Computed values

HSE06 hybrid DFT predicts that orthorhombic Cu2MnGeSe4 has a computed Eg^dir of 1.40 eV, a ρ of 5.19 g/cm^3 and a decomposition energy (negative if stable) of -7 meV per atom. As measured, it has a band gap of 1.48 eV and a density of 5.29 g/cm³ (orthorhombic, calculated from lattice parameters).

r2SCAN+rVV10 gives NbMoTe3I [C2/m] an exfoliation energy (E_exf) of 19.8 meV/Å^2, an ionisation energy of a free-standing layer of 4.83 eV, a net magnetic moment per unit area of a freestanding monolayer of 0 μB per nm², a computed bulk-to-monolayer band-gap widening of 0.00 eV and a work function difference ΔΦ between the two faces of a free-standing layer of 0.00 eV.

r2SCAN meta-GGA predicts that Tm15Co20Ni13 [F-43m] has an E_f of -0.27 eV/atom.

HSE06 hybrid DFT gives Al7IrW12O48 [P1] a computed Eg^dir of 1.70 eV.

r2SCAN+U+rVV10 gives Zn2P2Se6 [C2/c] a ρ of 4.36 g/cm^3 and a decomposition energy (negative if stable) of 41 meV per atom.

the study of a defect (r2SCAN, against HSE06's band edges) predicts that Cl_i in Sc2Ge2O7 [Fd-3m] has a formation energy of the defect with the Fermi level at mid-gap, under growth conditions that favour it of 7.90 eV and a mid-gap formation enthalpy ΔHf of the Cl interstitial (Δμ_Cl = 0 relative to the element) of 6.70 eV.

r2SCAN+rVV10 predicts that Li3B13N13 [Pm] has an E_f of -1.26 eV/atom.

r2SCAN meta-GGA gives the (010) surface of Mo2Pd [P-1] (slab: large) an E_ads(F) from r2SCAN of -2.25 eV.

r2SCAN+U gives hexagonal elpasolite Cs2NaCrF6 an incompressibility of 40 GPa.

r2SCAN+rVV10 gives NbPdTe5 [Cmcm] a ρ of 7.09 g/cm^3, a decomposition energy (negative if stable) of -11 meV per atom, an E_coh per atom of 3.81 eV/atom and a density of states at the Fermi energy of 0.25 per eV per atom.

r2SCANh predicts that Sr23CuW7ReO48 [P1] has a computed electronic band gap of 1.81 eV.

r2SCAN meta-GGA predicts that the Ga2Hf5N3(01-15) surface [R-3m] has a work function of 3.62 eV.